DFT results

monoclinic Au3Ag4Sn2 (C2/m, no. 12)
functional: MVS
density of states N(E) averaged over approximately E_F ± 0.2 eV: 0.305 states/eV per atom

cubic K2GeF6
functional: GAM
calculated band gap: 6.4 eV

triclinic In6AlP6As (P1, no. 1), Se_P (site 4 of 6), site fraction 1/12
functional: DFT (r2SCAN)
cell length a: 4.190 Å
unit cell dimension b: 7.221 Å
unit cell dimension c: 12.50 Å
⟨d⟩ from the doped site to its 4 NNs: 2.675 Å
change in average atomic volume: 1.936 %

orthorhombic MgNb2S4 (Pnnm, no. 58)
functional: DFT-LDA
calculated band gap: 0.4 eV

rhombohedral CsRb2Ag3As2 (R-3m, no. 166)
functional: hybrid DFT (HSE06)
C44: 11.71 GPa
Poisson's ratio (Voigt–Reuss–Hill average): 0.302
aggregate compressional wave velocity V_P: 2.578 km/s
transverse sound velocity v_t of the polycrystalline aggregate: 1.372 km/s
θ_D from elastic constants: 143.9 K

In5Al2Sb7 (Imm2)
functional: DFT (r2SCAN)
cell length a: 4.564 Å
unit cell dimension b: 31.90 Å
unit cell dimension c: 6.430 Å

hexagonal Ba5Ga5Si (P-6m2, no. 187), Ge_Si, site fraction 1/4
functional: DFT (PBEsol)
ΔE_sub: -0.5 eV

GaAl3PSb3 (R3m), (11-20) surface, 10.6 Å film
functional: r2SCAN+rVV10
ionization energy: 5.2 eV

trigonal LaRh2P2 (P3_221, no. 154), La_Rh^{0} (site 2 of 2), 30 atoms/cell
functional: DFT (PBEsol)
density of states N(E) averaged over approximately E_F ± 0.4 eV: 0.531 states/eV per atom

triclinic BaCuBiTe3 (P-1, no. 2), V_Bi^{0}, 36 atoms/cell
functional: DFT (r2SCAN)
remark: doubtful
net magnetic moment of the simulation cell (spin only): 0.370 μB
maximum atom-resolved spin moment: 0.035 μB

tetragonal La3Cu4Al4 (I-42m, no. 121), Ni_Cu, site fraction 1/12
functional: hybrid DFT (HSE06)
ΔE_sub: -0.3 eV

trigonal SrMgAg2Zn2 (P-3m1, no. 164), (10-10) surface plane, film thickness 11.7 Å
functional: BEEF-vdW
remark: doubtful: it includes the strain energy of another functional's geometry
surface formation energy: 0.8 J/m²

monoclinic Ba2BiNbO6 (C2/c, no. 15), Ge_Bi, site fraction 1/4
functional: DD-RSH-CAM
calculated largest spacing between adjacent energy levels near the Fermi level: 2.534 eV
calculated E_LUMO − E_HOMO: 1.524 eV
net magnetic moment of the simulation cell (spin only): 1 μB
maximum atom-resolved spin moment: 0.158 μB
measured: Ba2BiNbO6 (double perovskite, R-3): band gap 2.8 eV (film, 300 K, UV-vis-NIR absorption)

tetragonal ZrTi2Fe3 (P4/mmm, no. 123), V_Fe^{0} (next to 6 Fe, 4 Ti and 4 Zr), supercell size: 54 atoms, reference: pure elements
functional: r2SCAN+rVV10
remark: doubtful
formation enthalpy: 1.0 eV

In3Al2N5 (R-3m), neutral In-on-Al antisite, 70-atom cell, from the pure elements
functional: r2SCAN+SOC
formation enthalpy: 2.9 eV

Sc2InN3 (P4/nmm), (100) surface, 8.0 Å film
functional: hybrid DFT (HSE06)
ionization energy: 3.8 eV

CrIr5 (Cmmm), (010) surface, 17.0 Å film
functional: PBEsol+DMFT
calculated band gap: 0.0 eV

TiCu2Al (Fm-3m)
functional: rev-vdW-DF2
density of states N(E) averaged over approximately E_F ± 0.4 eV: 0.452 states/eV per atom

Ag2AlGaSTe3 (P1)
functional: WC
remark: doubtful: it includes the strain energy of another functional's geometry
E_form: -0.3 eV atom⁻¹

CoAl3 (P42/mnm), neutral Al vacancy (2-fold site), 32-atom cell, Al-rich
functional: DFT (PBEsol)
formation enthalpy: 1.5 eV

Magnéli phase Ti8O15, F_O (site 14 of 15), site fraction 1/30
functional: BLYP
remark: doubtful: it includes the strain energy of another functional's geometry
ΔE_sub: -0.1 eV

tetragonal Ca2Ag2SeTeF2 (P4mm, no. 99)
functional: HSE12
calculated band gap: 2.0 eV

orthorhombic Mo12PtSi3 (Pmmm, no. 47), V_Mo^{0} (site 4 of 5), 32 atoms/cell
functional: DFT (r2SCAN)
average nearest-neighbor outward relaxation at the defect site: -0.030 Å
maximum host-atom displacement: 0.191 Å

tetragonal PtCu3 (I4/mmm, no. 139), Au_Cu (site 2 of 2), site fraction 1/24
functional: hybrid DFT (HSE06)
density of states N(E) averaged over approximately E_F ± 0.4 eV: 0.241 states/eV per atom

trigonal InCdGaF6 (P312, no. 149), V_F^{0}, 27 atoms/cell
functional: DFT (r2SCAN)
net magnetic moment of the simulation cell (spin only): 1 μB
maximum atom-resolved spin moment: 0.120 μB

tetragonal Pd3Te (I-4, no. 82), (110) surface plane, film thickness 14.4 Å
functional: WC
WF: 4.5 eV

monoclinic MnCoP6 (C2/m, no. 12), Co_Mn^{0}, 32 atoms/cell
functional: PBEsol+DMFT
long-time d-shell moment in the paramagnet (maximum over sites): 2.122 μB
highest instantaneous on-site magnetic moment of the d electrons: 2.562 μB

tetragonal Ti2CoZn (P4/mmm, no. 123), (110) surface plane, film thickness 10.6 Å
functional: SOGGA
magnetic moment per atom: 0.2 Bohr magnetons per atom

orthorhombic SrMgAu (Pnma, no. 62), (010) surface plane, film thickness 6.7 Å
functional: DFT (r2SCAN)
surface formation energy: 0.7 J/m²

tetragonal V8O (P4_2/mnm, no. 136)
functional: GAM
average volume per atom: 13 A^3/atom

monoclinic Pd4AgSn (C2/m, no. 12), (100) surface plane, film thickness 12.6 Å
functional: DFT (r2SCAN)
density of states N(E) averaged over approximately E_F ± 0.2 eV: 0.423 states/eV per atom

monoclinic CaYO4 (Cm, no. 8), P_O (site 2 of 4), doped with 6.25% phosphorus
functional: r2SCAN+SOC
density of states N(E) averaged over approximately E_F ± 0.4 eV: 0.485 states/eV per atom